Calculated properties

Crystal & Space group & Theory & Result & expt. \\
\hline
β-GaS & P63/mmc & BEEF-vdW & longitudinal elastic wave velocity 3.59 km s⁻¹; transverse acoustic velocity 2.02 km s⁻¹; Debye characteristic temperature 188 K & Debye temperature 215 K (hexagonal) \\
fcc platinum & - & r2SCAN meta-GGA & longitudinal elastic wave velocity 4.00 km s⁻¹; transverse acoustic velocity 1.54 km s⁻¹; Debye characteristic temperature 210 K & longitudinal speed of sound 4.15 km/s, transverse speed of sound 1730 m/s, or 1.73 km/s (293 K), Debye temperature 230 K (fcc) \\
A15 V3Ga & Pm-3n & vdW-DF-cx & longitudinal elastic wave velocity 5.46 km s⁻¹; transverse acoustic velocity 1.61 km s⁻¹; Debye characteristic temperature 231 K & Debye temperature 310 K (0 K, calorimetric, argon-quenched from 1250 °C) \\
orthorhombic zinc monoantimonide & - & BEEF-vdW & longitudinal elastic wave velocity 3.57 km s⁻¹; transverse acoustic velocity 2.09 km s⁻¹; Debye characteristic temperature 232 K & longitudinal speed of sound 3.91 km/s (at room temperature, from ultrasonic elastic constants), transverse speed of sound 2.25 km/s (at room temperature, from ultrasonic elastic constants), Debye temperature 248 K (orthorhombic ZnSb, single crystal, calorimetric, heat capacity) \\
D88 Zr$_{5}$Si$_{3}$ & - & r2SCAN+rVV10 & longitudinal elastic wave velocity 6.61 km s⁻¹; transverse acoustic velocity 3.92 km s⁻¹; Debye characteristic temperature 483 K & Debye temperature 434 K (calorimetric, low-temperature specific heat) \\
1T-chromium ditelluride & - & DFT (PBEsol) & longitudinal elastic wave velocity 3.21 km s⁻¹; transverse acoustic velocity 1.76 km s⁻¹; Debye characteristic temperature 198 K & - \\
shandite Co$_{3}$Sn$_{2}$S$_{2}$ & - & PBE+D3 & longitudinal elastic wave velocity 5.24 km s⁻¹; transverse acoustic velocity 2.98 km s⁻¹; Debye characteristic temperature 398 K & - \\
L12 TiRh$_{3}$ & - & LAK & longitudinal elastic wave velocity 6.12 km s⁻¹; transverse acoustic velocity 3.48 km s⁻¹; Debye characteristic temperature 468 K & Debye temperature 526 K (calorimetric) \\
rock-salt NaBr & Fm-3m & OFR2 & longitudinal elastic wave velocity 3.60 km s⁻¹; transverse acoustic velocity 2.06 km s⁻¹; Debye characteristic temperature 230 K & longitudinal speed of sound 3.33 km/s (rock salt, 300 K, Hill average of single-crystal elastic constants, ultrasonic pulse), transverse speed of sound 1.928 km/s (rock salt, 298 K, Hill average of single-crystal elastic constants, ultrasonic pulse), Debye temperature 224 K (calorimetric, from low-temperature T^3 dependence) \\
MAX-phase Ti$_{2}$GeC & - & RPBE & longitudinal elastic wave velocity 7.18 km s⁻¹; transverse acoustic velocity 4.31 km s⁻¹; Debye characteristic temperature 593 K & Debye temperature 625 K (211 MAX phase, calorimetric) \\
molybdenum antimonide & Im$\bar{3}$m & vdW-DF2 & longitudinal elastic wave velocity 4.13 km s⁻¹; transverse acoustic velocity 2.25 km s⁻¹; Debye characteristic temperature 255 K & Debye temperature 283 K (polycrystal, calorimetric, relaxation calorimetry) \\
rock-salt silver chloride & Fm$\bar{3}$m & r2SCAN+D4 & longitudinal elastic wave velocity 3.38 km s⁻¹; transverse acoustic velocity 1.23 km s⁻¹; Debye characteristic temperature 146 K & longitudinal speed of sound 3.132 km/s (rock salt, 293 K, Hill average of single-crystal constants, ultrasonic pulse), transverse speed of sound 1.206 km/s (rock salt, 300 K, Hill average of single-crystal constants, ultrasonic pulse), Debye temperature 183 K (298 K, calorimetric, fitted to room-temperature data) \\
spinel CdCr2Se4 & Fd-3m & r2SCAN meta-GGA & longitudinal elastic wave velocity 4.45 km s⁻¹; Debye characteristic temperature 263 K & Debye temperature 237 K (polycrystal, calorimetric, low-temperature heat capacity) \\
Cs2CuCl4 & Pnma & r2SCAN+rVV10 & longitudinal elastic wave velocity 2.66 km s⁻¹; transverse acoustic velocity 1.33 km s⁻¹; Debye characteristic temperature 138 K & - \\
CsCl-type TiFe & - & optB88-vdW & longitudinal elastic wave velocity 6.94 km s⁻¹; transverse acoustic velocity 3.76 km s⁻¹; Debye characteristic temperature 530 K & Debye temperature 529 K (CsCl type, Mossbauer lattice temperature from 78-295 K slope, bare Fe atom mass assumed, 57Fe Mossbauer recoil-free fraction) \\
LaNiC2 & Amm2 & revPBE+D3 & longitudinal elastic wave velocity 6.09 km s⁻¹; transverse acoustic velocity 3.49 km s⁻¹; Debye characteristic temperature 481 K & Debye temperature 445 K (orthorhombic Amm2, calorimetric, low-temperature specific heat) \\
fluorite-type cobalt disilicide & - & RPBE & longitudinal elastic wave velocity 7.29 km s⁻¹; transverse acoustic velocity 3.66 km s⁻¹; Debye characteristic temperature 515 K & Debye temperature 510 K \\
BaMn2As2 & I4/mmm & RPBE & longitudinal elastic wave velocity 3.73 km s⁻¹; transverse acoustic velocity 2.16 km s⁻¹; Debye characteristic temperature 247 K & Debye temperature 246 K (tetragonal ThCr2Si2-type, calorimetric, low-temperature heat capacity) \\
niobium iron antimonide half-Heusler & - & r2SCAN+D3 & longitudinal elastic wave velocity 5.94 km s⁻¹; transverse acoustic velocity 3.25 km s⁻¹; Debye characteristic temperature 417 K & Debye temperature 375 K (polycrystal, calorimetric, C/T vs T² fit below 11 K) \\
AlB2-type magnesium diboride & P6/mmm & BEEF-vdW & longitudinal elastic wave velocity 10.9 km s⁻¹; transverse acoustic velocity 6.78 km s⁻¹; Debye characteristic temperature 1019 K & Debye temperature 920 K (calorimetric, effective value from 300 K specific heat) \\
rock-salt YS & Fm-3m & DFT-LDA & longitudinal elastic wave velocity 5.95 km s⁻¹; transverse acoustic velocity 3.17 km s⁻¹; Debye characteristic temperature 361 K & longitudinal speed of sound 5.79 km/s (from the elastic constants, on a single crystal), transverse speed of sound 3.18 km/s (from the elastic constants, on a single crystal), Debye temperature 358 K (single crystal, calorimetric, low-temperature specific heat) \\
RbOs$_{2}$O$_{6}$ & Fd$\bar{3}$m & DFT (PBE) & longitudinal elastic wave velocity 5.88 km s⁻¹; transverse acoustic velocity 3.43 km s⁻¹; Debye characteristic temperature 461 K & Debye temperature 230 K (beta-pyrochlore, powder, 1 K, calorimetric, specific heat) \\
ytterbium & Fm$\bar{3}$m & LAK & longitudinal elastic wave velocity 2.15 km s⁻¹; transverse acoustic velocity 1.14 km s⁻¹; Debye characteristic temperature 98.6 K & Yb (fcc, Fm-3m): longitudinal speed of sound 1820 m/s; Yb (phase not stated): Debye temperature 120 K (low temperature limit) \\
cubic iron germanide & - & DFT-LDA & longitudinal elastic wave velocity 6.27 km s⁻¹; transverse acoustic velocity 3.52 km s⁻¹; Debye characteristic temperature 514 K & Debye temperature 390 K (cubic B20, single crystal, calorimetric, low-temperature specific heat) \\
C15 HfZn$_{2}$ & - & BEEF-vdW & longitudinal elastic wave velocity 4.25 km s⁻¹; transverse acoustic velocity 2.38 km s⁻¹; Debye characteristic temperature 309 K & Debye temperature 289 K (cubic Laves phase, MgCu2 type, polycrystal, calorimetric, at 0 K, zero field) \\
Laves phase CsBi$_{2}$ & - & revPBE & longitudinal elastic wave velocity 2.20 km s⁻¹; transverse acoustic velocity 1.12 km s⁻¹; Debye characteristic temperature 108 K & Debye temperature 123 K (single crystal, calorimetric, low-temperature specific heat) \\
cerium tritelluride & Cmcm & MS2 & longitudinal elastic wave velocity 2.93 km s⁻¹; transverse acoustic velocity 1.72 km s⁻¹; Debye characteristic temperature 166 K & - \\
θ-Fe$_{4}$Al$_{13}$ & - & revPBE & longitudinal elastic wave velocity 7.52 km s⁻¹; transverse acoustic velocity 4.39 km s⁻¹; Debye characteristic temperature 591 K & - \\
hcp rhenium & P6$_{3}$/mmc & PBE+D3 & longitudinal elastic wave velocity 5.47 km s⁻¹; transverse acoustic velocity 2.97 km s⁻¹; Debye characteristic temperature 402 K & longitudinal speed of sound 5360 m/s, or 5.36 km/s (hcp, 293 K), transverse speed of sound 2.89 km/s (ultrasonic), Debye temperature 415 K (calorimetric, low-temperature specific heat) \\
AlB2-type chromium diboride & - & optB88-vdW & longitudinal elastic wave velocity 9.67 km s⁻¹; transverse acoustic velocity 5.88 km s⁻¹; Debye characteristic temperature 970 K & Debye temperature 690 K (calorimetric, corrected for antiferromagnetic magnon contribution, low-temperature heat capacity) \\
cubic BaSnO3 & Pm-3m & rev-vdW-DF2 & longitudinal elastic wave velocity 6.19 km s⁻¹; transverse acoustic velocity 3.67 km s⁻¹; Debye characteristic temperature 499 K & longitudinal speed of sound 6150 m/s (cubic perovskite), transverse speed of sound 3.82 km/s (polycrystal, 95% dense, 295 K, ultrasonic pulse-echo), Debye temperature 497 K (single crystal, calorimetric, flux-grown, undoped) \\
orpiment (arsenic trisulfide) & - & vdW-DF3-opt2 & longitudinal elastic wave velocity 3.44 km s⁻¹; transverse acoustic velocity 2.07 km s⁻¹; Debye characteristic temperature 226 K & As2S3 (amorphous): longitudinal speed of sound 2.6 km/s (298 K), transverse speed of sound 1.49 km/s (290 K), Debye temperature 171 K (from elastic constants, sound velocities) \\